Simulation summary

When the (10-11) face of PdIr in R-3m, No. 166 (film thickness 7.1 Å) is calculated with r²SCAN (remark: doubtful: it includes the strain energy of another functional's geometry), the surface formation energy is 2.11 J m⁻².
When an Y-on-Th substitution (YTh) in ThWB4 in Cmmm, No. 65 (1 of 4 replaced) is calculated with r²SCAN, the a is 7.490 angstrom, the b-axis lattice constant is 9.623 angstrom, the cell parameter along the c axis is 3.727 angstrom, the average distance from the dopant site to its 18 nearest neighbors is 2.887 angstrom and the relative change in volume per atom is -1.531 %.
When a Si-on-Sb substitution (SiSb) in InBNSb in P3m1, No. 156 (at a (0001) biaxial strain of -1.2% (ordered structure's axes), site fraction 1/9) is calculated with r²SCAN, the average DOS within approximately ±0.4 eV of the Fermi level is 0.118 states/eV per atom.
When VCo4Ni3Si4 in Pm, No. 6 is calculated with GGA-PBEsol, the a is 4.921 angstrom, the b-axis lattice constant is 3.650 angstrom, the cell parameter along the c axis is 7.174 angstrom and the cell angle beta (conventional cell) is 93.61 deg.
We ran LDA on LuN in Fm-3m and found that its mean atomic volume is 12.7 Å3/atom. When it is measured, the volume is 13.53 Å³/atom (diffraction).
When the (010) face of ZrRuSi2 in Pmc2_1, No. 26 (film thickness 7.1 Å) is calculated with GGA-PBE, the average DOS within approximately ±0.2 eV of the Fermi level is 0.803 states/eV per atom.
We ran PBE+D3(BJ) on a neutral H interstitial defect (H_{i}) in MoTe2 in P2_1/m, No. 11 (24-atom supercell, Mo-rich conditions) and found that its formation energy E_f is 0.48 eV.
We ran HSE06@PBE on a two-dimensional structure of ordered In0.5Ga0.5Se in P-3m1, No. 164 (3 layers thick) and found that its calculated minimum direct energy gap is 1.538 eV.
When YNbO4 in P21/c is calculated with SCAN, the calculated band-gap energy is 2.53 eV. As measured, YNbO4 (monoclinic fergusonite, C2/c) has a band gap of 4.55 eV (powder, UV-vis diffuse reflectance).
We ran LDA on a neutral Se-site vacancy (VSe) (site 1 of 2) in NbSe2 in P6_3/mmc, No. 194 (supercell size: 36 atoms) and found that its average DOS within approximately ±0.4 eV of the Fermi level is 0.601 states/eV per atom.
When Ag2GaSn in P-6m2, No. 187 is calculated with GGA-PBEsol (remark: doubtful: it includes the strain energy of another functional's geometry), the formation energy from the elements is 0.07 eV per atom.
We ran r2SCAN+rVV10 on a S-on-As substitution (SAs) (site 2 of 2) in Ga7As4Sb3 in R3, No. 146 (1 of 8 replaced) (remark: doubtful) and found that its energy of substitution is 0.12 eV.
We ran GGA-PBEsol on a Fe-on-Si substitution (FeSi) (site 4 of 7) in SnSi7C6Ge2 in Pm, No. 6 (1 of 14 replaced) and found that its a is 5.844 angstrom, its b-axis lattice constant is 3.181 angstrom, its cell parameter along the c axis is 11.36 angstrom, its average distance from the dopant site to its 2 nearest neighbors is 1.989 angstrom and its relative change in volume per atom is -0.656 %.
When a two-dimensional structure of HfTeS2 is calculated with GGA-PBEsol, the electron work function is 4.56 eV.
We ran GGA-PBE on the (110) surface of SnO2 in I-42d (6.2 Å film) and found that its electron affinity (EA) is 6.01 eV. In experiments on SnO2 (P42/mnm), the electron affinity is 4.45 eV.
When Pb substituting for P (site 1 of 4) in 2-MnP4 in P-1 (1 in 24) is calculated with GGA-PBE, the a is 5.200 angstrom, the b-axis lattice constant is 5.886 angstrom, the cell parameter along the c axis is 5.916 angstrom, the average distance from the dopant site to its 4 nearest neighbors is 2.510 angstrom and the relative change in volume per atom is 3.965 %.
When the (110) face of bcc Ta (film thickness 18.8 Å) is calculated with r²SCAN, the electron work function is 4.84 eV. Measurements on it find a work function of 4.8 eV (single crystal, (110) face, linear temperature fit extrapolated to 0 K, thermionic emission).
When ZrWC2 in P-6m2, No. 187 is calculated with MACE-MPA-0 (machine-learned potential), the formation energy from the elements is -0.20 eV per atom.
When the (100) surface of LaZnSbO in P4/nmm (8.4 Å film) is calculated with PET-OMat-S+D3(BJ) (machine-learned potential), the surface formation energy is 0.94 J m⁻².
We ran HSEsol on a two-dimensional structure of Sb2S3 (-0.5% in-plane biaxial strain) and found that its E_vac − E_VBM is 6.06 eV.
We ran GGA-PBEsol on the (010) face of ordered CdSe0.25Te0.75 in Cm, No. 8 (film thickness 4.6 Å) (remark: doubtful: it includes the strain energy of another functional's geometry) and found that its surface formation energy is 0.29 J m⁻².
When the (0001) face of ilmenite LiNbO3 (film thickness 9.4 Å) is calculated with GGA-PBEsol, the E_vac − E_VBM is 6.75 eV.
When a neutral Bi-on-Sb antisite in a sheet of BiSbSe2Te (20-atom cell) is calculated with GGA-PBE, the electron affinity (EA) is 4.33 eV.
We ran SevenNet-0 (machine-learned potential) on MgSiO3 in C2/m (remark: without LO-TO splitting) and found that its highest optical phonon frequency at Γ is 1007 1/cm. Experiment gives MgSiO3 (R-3) a highest zone-centre phonon of 802 cm⁻¹ (powder, 293 K, Raman spectroscopy).
When RbSn4P3O12 in F-43c is calculated with GGA-PBE, the mean atomic volume is 19.4 Å3/atom.
When HfSnSeS3 in C2/m, No. 12 is calculated with r2SCAN+D3(BJ), the mass per unit volume is 5.503 g/cc, the average distance from each atom to its closest neighbor is 2.563 angstrom, the a is 12.92 angstrom, the b-axis lattice constant is 7.333 angstrom, the cell parameter along the c axis is 6.021 angstrom and the cell angle beta (conventional cell) is 91.76 deg.
When neutral Ni on the Si site (NiSi) (next to 1 Co and 3 Ni) in CoNi2Si6 in P-3m1, No. 164 (supercell size: 36 atoms) is calculated with GGA-PBEsol, the mean radial shift ⟨Δr⟩ of the defect's first neighbours (negative if inward) is 0.119 angstrom and the largest displacement magnitude among host-lattice atoms is 0.157 angstrom.
When a neutral Pt-site vacancy (VPt) in L12 MnPt3 in Pm-3m, No. 221 (supercell size: 32 atoms) is calculated with GGA-PBE (remark: doubtful), the total spin moment per cell is 33.24 Bohr magnetons.
When the (11-20) face of MnSb in P6_3/mmc, No. 194 (film thickness 4.0 Å) is calculated with r²SCAN (remark: doubtful: it includes the strain energy of another functional's geometry), the surface formation energy is 0.70 J m⁻².
We ran PBE+D3(BJ) on a Cl-on-S substitution (ClS) in 2H-WS2 ((0001)-oriented, in-plane biaxial strain of +2%, 1 of 16 sites doped) and found that its calculated largest Eg near the Fermi energy is 0.538 eV and its calculated electronic gap between occupied and empty levels is 0.000 eV. In the lab, undoped WS2 (2H, P63/mmc) shows a band gap of 1.35 eV (single crystal, 300 K, indirect, optical absorption).
We ran GGA-PBE on FeCuIr4Se8 in F-43m, No. 216 (remark: not the ground state) and found that its average DOS within approximately ±0.4 eV of the Fermi level is 0.487 states/eV per atom, its spin polarisation of the electronic states near the Fermi level is -15.24 % and its highest spin moment of any atom is 2.994 Bohr magnetons.
We ran r²SCAN on an O-on-N substitution (ON) (site 2 of 3) in ordered Hf0.2Ti0.8N in R-3m, No. 166 (5% O-doped) and found that its a is 3.045 angstrom, its cell parameter along the c axis is 37.14 angstrom, its average distance from the dopant site to its 6 nearest neighbors is 2.252 angstrom and its relative change in volume per atom is 0.120 %.